Calculated properties

When ReVS2Se2 in P3m1 (at 1.5 GPa) is calculated with PBE+D3(BJ), the average volume per atom is 17.0 Å³/atom.
When CaCu2O2 in I4_1/amd (+1.6% uniaxial strain along [110]) is calculated with MACE-MPA-0 (machine-learned potential), the average volume per atom is 13.7 Å³/atom.
We ran PET-MAD-S 1.6 (machine-learned potential) on Zr2CN in P4/mmm (-1.5% biaxial strain in the (100) plane) and found that its average volume per atom is 12.3 Å³/atom.
We ran PET-OMat-S (machine-learned potential) on GeVCSn in P3m1 and found that its average volume per atom is 18.6 Å³/atom.
We ran GGA-PBEsol on TaNbC2 in P4/mmm (-1.5% biaxial strain in the (110) plane) and found that its average volume per atom is 10.7 Å³/atom.
We ran PET-MAD-S 1.6 (machine-learned potential) on Ti4Si3Ge in P2/m (+1.5% uniaxial strain along [100]) and found that its average volume per atom is 14.9 Å³/atom.
When titania in P4_2/nmc is calculated with PET-OMAD-S (machine-learned potential), the average volume per atom is 9.6 Å³/atom. Experiment gives TiO2 (P42/mnm) a volume of 10.39 Å³/atom (diffraction).
We ran PET-MAD-S 1.6 (machine-learned potential) on Tl2TeCl6 in Fm-3m (-2% uniaxial strain along [001]) and found that its average volume per atom is 28.8 Å³/atom. Experiment gives unstrained Tl2TeCl6 (Fm-3m) a volume of 28.68 Å³/atom (diffraction).
We ran PBE+U on GdIr4Ge2 in P4_2/mnm and found that its average volume per atom is 16.9 Å³/atom.
When Ba2ZrTiO6 in Fm-3m (+1% uniaxial strain along [001]) is calculated with rigid-ion Morse (force field), the average volume per atom is 13.8 Å³/atom.
We ran GGA-PBE on CaTiO2S in P3m1 and found that its average volume per atom is 14.2 Å³/atom.
We ran GFN1-xTB (tight binding) on Al2PAs in R-3m (+1% biaxial strain in the (0001) plane) and found that its average volume per atom is 17.0 Å³/atom.
We ran rev-vdW-DF2 on WMo3Te8 in Pmm2 (+1% uniaxial strain along [100]) and found that its average volume per atom is 25.5 Å³/atom.
We ran rev-vdW-DF2 on BP in P63/mmc (at 3 GPa) and found that its average volume per atom is 14.7 Å³/atom. Experiment gives BP (F-43m) at ambient pressure a volume of 11.68 Å³/atom (diffraction).
We ran GGA-PBEsol on Al4Sb3As in P-43m and found that its average volume per atom is 28.3 Å³/atom.
When VMn7C2 in P4/mmm is calculated with DFT-LDA (remark: doubtful), the average volume per atom is 10.1 Å³/atom.
We ran DFT-LDA on V3Mn3Sn2 in Pm (at 5 GPa) (remark: doubtful) and found that its average volume per atom is 13.3 Å³/atom.
When TiSi2O6 in C2 (at 5 GPa) is calculated with rigid-ion Morse (force field), the average volume per atom is 12.6 Å³/atom.
We ran GGA-PBE on hafnium orthosilicate in P-4m2 and found that its average volume per atom is 10.4 Å³/atom. When HfSiO4 (I41/amd) is measured, the volume is 10.73 Å³/atom (diffraction).
We ran PET-OMat-S (machine-learned potential) on LiMo2O4 in Fd-3m and found that its average volume per atom is 12.7 Å³/atom.
We ran PET-MAD-S 1.6 (machine-learned potential) on ZrTi3O8 in P-4m2 and found that its average volume per atom is 12.1 Å³/atom.
When Fe2Co3Ni3 in P4mm (-3% biaxial strain in the (001) plane) is calculated with GGA-PBEsol, the average volume per atom is 10.3 Å³/atom.
We ran MACE-MPA-0 (machine-learned potential) on PbZrO2Se in P4/mmm (at 5 GPa) and found that its average volume per atom is 18.7 Å³/atom.
When zinc metasilicate in Imm2 (-3% uniaxial strain along [010]) is calculated with rigid-ion Morse (force field), the average volume per atom is 9.0 Å³/atom. Measurements on unstrained ZnSiO3 (C2/c) find a volume of 11.05 Å³/atom (diffraction).